When Sc substituting for Ti (next to 6 Se) in Ti2SSe3 in P3m1 (1 in 8) is calculated with MACE-MPA-0 (machine-learned potential) (remark: doubtful: it includes the strain energy of another functional's geometry), the substitutional energy is -0.35 eV.
We ran DFT-LDA on HfTiN₂(112̄0) surface in P6̄m2, hexagonal (t_film = 7.5 Å) and found that its specific surface energy is 3.18 J/m².
When a thin (110)-oriented layer of AlNi (≈10 Å thick, Al → Ti substitution at the outermost Al sites) is calculated with DFT (PBE), the WF is 4.09 eV.
We ran EAM (force field) on Fe₂Ni₃ in C2/m, monoclinic and found that its lowest optical-branch frequency at the BZ center (negative for an imaginary mode) is 192.6 cm^-1.
We ran PBEsol+D3 on a neutral Se-on-Ga antisite (site 1 of 2) in gamma-gallium(II) selenide (biaxially strained by +2% in the (0001) plane, supercell of 28 atoms, selenium-rich) (remark: doubtful: it includes the strain energy of another functional's geometry) and found that its defect formation enthalpy ΔHf is 1.26 eV.
We ran DFT (PBE) on VCoCu in Imm2, orthorhombic and found that its N(EF) is 0.714 states/eV per atom and its Fermi velocity averaged over the Fermi surface is 3.364 10⁵ m/s.
When IrRh₂Sn in I4/mmm, tetragonal is calculated with DFT (PBEsol), the unit cell dimension a is 3.963 Å, the c-axis lattice parameter is 7.641 Å, the density ρ is 14.30 g/cm^3, the mean NN distance is 2.752 Å and the shortest nearest-neighbor distance is 2.752 Å.
We ran DFT (PBEsol) on a neutral Ta-on-Ge antisite in LiGeTaO₅ in C2/c, monoclinic (32-atom supercell) and found that its avg. 1NN radial relaxation around the defect (+ outward, − inward) is 0.100 Å and its displacement d_max of the most displaced host atom is 0.145 Å.
When a neutral vacant N site (next to 1 Ge and 2 Si) in Ge₃Si₃N₈ in R3, rhombohedral (28-atom supercell) is calculated with DFT-LDA, the avg. 1NN radial relaxation around the defect (+ outward, − inward) is -0.059 Å and the displacement d_max of the most displaced host atom is 0.310 Å.
When AgAl(0001) surface in R3̄m, rhombohedral (t_film = 9.0 Å) is calculated with DFT (PBEsol) (remark: doubtful: it includes the strain energy of another functional's geometry), the specific surface energy is 1.09 J/m².
When the (010) surface of GeSe2 in Fdd2 (10.1 Å film) is calculated with DFT (r2SCAN), the ionization energy is 6.11 eV.
When Li3P (P63/mmc) is measured, the volume is 14.63 Å³/atom (167 K, diffraction). We ran PET-OMAD-S+D3(BJ) (machine-learned potential) on Li₃P (lithium phosphide) in P6/mmm, hexagonal and found that its volume per atom is 18.3 A^3/atom.
We ran MACE-MPA-0 (machine-learned potential) on In₂Al₂GaAs₅ in C2, monoclinic and found that its formation energy is -0.35 eV/atom.
When BAlN₂(1 0 0) surface in Pmn2₁, orthorhombic (t_film = 12.7 Å) is calculated with DFT (PBEsol), the EA is 2.25 eV.
We ran DFT-LDA on the (112̄0) surface of LiBiO₃ (lithium bismuthate) in R3̄c, rhombohedral (t_film = 5.4 Å) and found that its EA is 6.81 eV.
We ran WC on the (11-20) surface of AgIn in P-6m2 (9.7 Å film) and found that its WF is 3.82 eV.
We ran DFT (r2SCAN) on the (010) surface of Na2CoRuO4 in C2/m (7.6 Å film) (remark: doubtful: it includes the strain energy of another functional's geometry) and found that its specific surface energy is 1.35 J/m².
When a neutral vacant Al site (next to 11 Al, 2 Cu, 1 Pt and 1 Ru) in RuPtCu₂Al₈ in C222, orthorhombic (36-atom supercell) is calculated with rSCAN, the density of states within about 0.4 eV of the Fermi energy is 0.379 states/eV per atom.
In the lab, CuInSe2 (I-42d) shows a band gap of 1.02 eV (chalcopyrite). When chalcopyrite copper indium diselenide in I4̄2d, tetragonal is calculated with r²SCAN+D3(BJ) (remark: doubtful: so small a gap may close between the k-points), the computed E_gap is 0.08 eV.
We ran PET-OMAD-S (machine-learned potential) on a neutral vacant S site (site 2 of 4) in WSSe in Pm, monoclinic (24 atoms per supercell, pure elements as reference) (remark: doubtful: it includes the strain energy of another functional's geometry) and found that its defect formation enthalpy ΔHf is 3.52 eV.
We ran DFT (PBEsol) on HfVO₄ in Pc, monoclinic and found that its formation energy is -3.01 eV/atom.
In experiments on VO2 (P21/c), the work function is 4.81 eV. We ran DFT-LDA on rutile vanadium dioxide(1 0 0) surface (t_film = 6.9 Å) and found that its WF is 6.19 eV.
When Al₃N₂As in Imm2, orthorhombic is calculated with DFT (PBEsol), the density of states within about 0.2 eV of the Fermi energy is 0.149 states/eV per atom.
We ran DFT (PBEsol) on VFe₂Co(1 1 0) surface in P4/mmm, tetragonal (t_film = 8.1 Å) (remark: doubtful) and found that its WF is 4.93 eV.
When Ta replacing W in WReO₆ in P4/mmm, tetragonal (1 out of 4) is calculated with DFT (PBE), the density of states within about 0.4 eV of the Fermi energy is 0.144 states/eV per atom.
We ran DFT (r2SCAN) on orthorhombic sodium fluoroborate(0 0 1) surface (t_film = 3.5 Å) and found that its computed E_gap is 8.59 eV.
We ran DFT (PBEsol) on Cs4F2ICl in P4/m (remark: doubtful: the cell and its end members may not have kept one structure) and found that its alloy formation enthalpy from the P4/mbm parent compounds Cs₂FI and Cs₂FCl is 7.940 meV atom⁻¹.
When a sheet of Hf3S2Se2Te2 in C2/m (1 layer) is calculated with rev-vdW-DF2, the ionization energy is 5.06 eV.
When Rb2AgSbI6 in P4/mmm is calculated with DFT (PBEsol), the volume per atom is 41.7 A^3/atom.
Experiment gives CaAl2 (Fd-3m) a density of 2.405 g/cm³ (X-ray density). We ran DFT (PBEsol) on CaAl₂ in I4₁/amd, tetragonal and found that its unit cell dimension a is 5.621 Å, its c-axis lattice parameter is 7.935 Å, its density ρ is 2.492 g/cm^3, its mean NN distance is 2.969 Å and its average distance d_avg from Al to the 6 nearest atoms is 2.809 Å.
We ran DFT (PBE) on Y₃Ag₂ in P4/mbm, tetragonal and found that its lowest optical-branch frequency at the BZ center (negative for an imaginary mode) is 43.91 cm^-1.
We ran r²SCAN+SOC on W₄Mo₃(0 0 1) surface in I4/mmm, tetragonal (t_film = 11.0 Å) (remark: doubtful) and found that its density of states within about 0.2 eV of the Fermi energy is 0.808 states/eV per atom.